First-principles data

inverse perovskite BaF3Li | r2SCAN | lowest zone-center optical phonon frequency (negative if imaginary) 138.6 cm⁻¹ | average high-frequency dielectric constant 2.503 | mean long-wavelength refractive index 1.582 | birefringence n∥ − n⊥ relative to the optic axis 0.000; vs measured: refractive index 1.64 (at 193 nm)
BGaNP [P-6m2, no. 187] | optB86b-vdW | cell volume per atom 16 Å3/atom
CrW2 [P-3m1, no. 164] | PBE | cell volume per atom 15 Å3/atom
Co5Pd2Pt [P3m1, no. 156] | MACE-MPA-0 (machine-learned potential) (remark: without LO-TO splitting) | maximum zone-center phonon frequency (no LO-TO splitting) 250 cm⁻¹
AuCs2I6Sc [P4/mmm, no. 123], keeping the Cs2AuAlI6 lattice | r2SCAN | average nearest-neighbour interatomic distance 3.075 Å | mean Sc-site bond distance (CN = 6) 2.856 Å
FePt2 [I4/mmm, no. 139] | PBEsol | crystallographic density Dx 17.70 g cm⁻³ | average nearest-neighbour interatomic distance 2.624 Å | lattice constant a 2.717 Å | c-axis lattice parameter 11.34 Å | mean Pt-site bond distance (CN = 12) 2.728 Å
NZr [P63/mmc, no. 194] | PBEsol | crystallographic density Dx 7.128 g cm⁻³ | average nearest-neighbour interatomic distance 2.310 Å | lattice constant a 3.168 Å | c-axis lattice parameter 5.641 Å | mean Zr-site bond distance (CN = 6) 2.310 Å; vs measured: NZr (NaCl type, Fm-3m): density 7.349 g/cm³ (X-ray density)
calcite-type BCrO3 | PBE | magnetization M 0.6 μ_B/atom
GeSi7C8 [P3m1] | MACE-MPA-0 (machine-learned potential) (remark: without LO-TO splitting) | maximum zone-center phonon frequency (no LO-TO splitting) 867 cm⁻¹
Al2NP [P3m1], +2% biaxial strain in the (0001) plane | AM05 | strain energy Es 8.198 meV atom⁻¹ | average of the two in-plane principal stresses (tension taken as positive) 4.311 GPa
Ca3Ga [Fm-3m, no. 225], 6 GPa | PBEsol | cell volume per atom 25 Å3/atom
InGa5PAs5 [Cm], -1.5% biaxial strain in the (010) plane | PBE (remark: doubtful: the gap is so narrow that the bands may be inverted) | electron effective mass m* 0.03 m_e
Ag7Co2Nd [I4/mmm, no. 139] | PBE | lattice constant a 4.422 Å | c-axis lattice parameter 20.63 Å
B20 CoSi [P213] | PBEsol | lattice constant a 4.399 Å | crystallographic density Dx 6.791 g cm⁻³ | average nearest-neighbour interatomic distance 2.305 Å | shortest Si–X distance (X in the first shell) 2.305 Å | maximum first-shell bond length around silicon 2.722 Å; vs measured: a = 4.443 Å (FeSi type (B20)), density 6.58 g/cm³
InSb | r2SCAN | cell volume per atom 35 Å3/atom; vs measured: volume 34.12 Å³/atom (diffraction)
CrGe2Se3 [Immm, no. 71] | LDA | N(E) within ~0.2 eV of EF 0.264 states/eV per atom | spin polarization near EF 99.84 % | largest local magnetic moment (spin contribution) 3.824 Bohr magnetons
CdSb [P4/mmm] | r2SCAN | crystallographic density Dx 6.978 g cm⁻³ | average nearest-neighbour interatomic distance 2.935 Å | lattice constant a 3.051 Å | c-axis lattice parameter 11.97 Å | mean Cd-site bond distance (CN = 6) 3.012 Å; vs measured: CdSb (Pbca): density 6.92 g/cm³ (300 K)
Ni2PtRuSi4 [Pm, no. 6] | BLYP (remark: doubtful: it relaxed to a cell whose proportions differ from the given one's by over 8%) | ΔHf -0.4 eV/atom
Hf2Ti2CN3 [Pmm2], -1.5% biaxial strain in the (010) plane | PBE | cell volume per atom 11 Å3/atom
CuO3Sn [R32, no. 155] | LDA (remark: doubtful: it includes the strain energy of another functional's geometry) | ΔHf -1.4 eV/atom
InNPSc [P3m1, no. 156], +2.25% biaxial strain in (0001), no Poisson relaxation | PET-OMAD-S (machine-learned potential) | strain energy Es 13.04 meV atom⁻¹ | average of the two in-plane principal stresses (tension taken as positive) 4.622 GPa
MgO2Sn, freestanding sheet, keeping the SnCdO2 lattice | HSE06@PBE (remark: doubtful) | electron affinity (EA) 1.8 eV
D019 Mg3Sn | PET-OMat-S (machine-learned potential) | lowest zone-center optical phonon frequency (negative if imaginary) 74.90 cm⁻¹
Mg3MnO4 [C2/m], +1.5% uniaxial strain along [001], other dimensions held | PBEsol | magnetization M 0.0 μ_B/atom